Calculations on CdHg2ZnS4 (Amm2) with PBEsol yield a first-shell S bond distance (max.) of 2.555 Å.

With PET-MAD-S 1.6 (machine-learned potential), we obtain for wurtzite zinc monoselenide ((0001) biaxial strain, ε = +1%) an energy relative to the unstrained structure of 1.713 meV per atom and a mean in-plane normal stress in the tension-positive convention of 1.194 GPa.

With LDA (VWN), we obtain for Ir1 Li1 (P6̄m2) (remark: doubtful) an average v_F of 5.091 10⁵ m/s.

With PBE+D3(BJ), we obtain for Mo2S2SeTe (P3m1) (-1% uniaxial strain along [0001]) a volume of 19.2 A^3/atom.

With PET-OMAD-S (machine-learned potential), we obtain for nickel diarsenide (C2/c) (uniaxially strained by +1% along [001]) a volume of 17.1 A^3/atom. When unstrained NiAs2 (Pnnm) is measured, the volume is 16.29 Å³/atom (diffraction).

Calculations on Ga1 N5 Sc2 Y2 (I4/mmm) (uniaxially strained by +1% along [100]) with PBEsol yield a volume of 12.4 A^3/atom.

With PBEsol, we obtain for K3 O8 Ta1 (I4̄2m) ((001) biaxial strain, ε = -0.8%) (remark: doubtful) a hole conductivity effective mass (directional harmonic mean) of 3.569 mₑ.

Calculations on Ba2La2MnO6 (I4/mmm) (-0.5% uniaxial strain along [110]) with PBEsol yield a volume of 16.4 A^3/atom.